{"formula": "NiRh2Ti3", "sg": "P-3m1", "xc": "PET-OMat-S (machine-learned potential)", "remark": "without LO-TO splitting", "highest-frequency Γ mode without LO–TO splitting [1/cm]": 226}
{"formula": "CaLaAuSSe2", "sg": "Cmcm", "case": "at 2 GPa", "xc": "GGA-PBEsol", "effective mass of electrons [m₀]": 0.22}
{"formula": "strontium orthostannate", "sg": "P21/c", "xc": "HSE", "computed Eg [eV]": 4.10, "experiment": "Sr2SnO4 (Cmce): optical gap 4.6 eV (roughly, at an unstated temperature, by optical absorption)"}
{"formula": "ordered Hg0.25Zn0.75S", "sg": "P3m1", "xc": "Stillinger-Weber (force field)", "atomic volume [Å^3/atom]": 21.1}
{"formula": "B7NP3As3", "sg": "R3m", "xc": "SevenNet-0 (machine-learned potential)", "minimum optical phonon frequency ω_min at the Γ point (imaginary modes negative) [1/cm]": -345.8}
{"formula": "C14H4Cl6N4", "sg": "P-1", "xc": "DFT-LDA", "remark": "doubtful: it includes the strain energy of another functional's geometry", "formation energy per atom [eV/atom]": -0.07}
{"formula": "B19 VPt", "sg": "Pmma", "case": "+3.6% uniaxial strain along [100]", "xc": "r²SCAN", "remark": "doubtful", "elastic strain energy [meV/atom]": 19.23}
{"formula": "GeNbF6", "sg": "Fm-3m", "xc": "SOGGA", "atomic volume [Å^3/atom]": 18.4}
{"formula": "La3In4Ge2", "sg": "C2/m", "xc": "r²SCAN", "In-site bond length averaged over the 3 nearest neighbours [Å]": 2.764}
{"formula": "ruthenium tetroxide", "sg": "C2/c", "case": "-3% biaxial strain in the (100) plane", "xc": "vdW-DF", "computed Eg [eV]": 2.25}
{"formula": "Ba3Bi2S7", "sg": "I4/mmm", "xc": "DFT-LDA", "computed Eg [eV]": 0.00}
{"formula": "CdCr2GeO6", "sg": "R3", "xc": "DD-RSH-CAM", "computed Eg [eV]": 5.08}